DFT results

Crystal, Space group, Case, Functional, Result, lab value
As1 La5 Sb3, P6_3/mcm, -, "PET-OMat, Reuss's bound at 300 K (on a structure that the potential relaxed and DFT didn't)", bulk modulus in the Reuss approximation at 300 K computed with a machine-learned force field 46 GPa, -
F6 Hg1 Mo1, R-3, -, r2SCAN+U, volume per atom 15.0 Å^3/atom, -
Ba1 Cu1 O6 Si2, Cmcm, element: O, the filling of voids (a learned potential's choice of filling), number of O atoms inserted per formula unit 1, -
scheelite-type AgTcO4, I4_1/a, -, r2SCAN, volume per atom 13.5 Å^3/atom, "volume = 13.84 Å³/atom (100 K, diffraction)"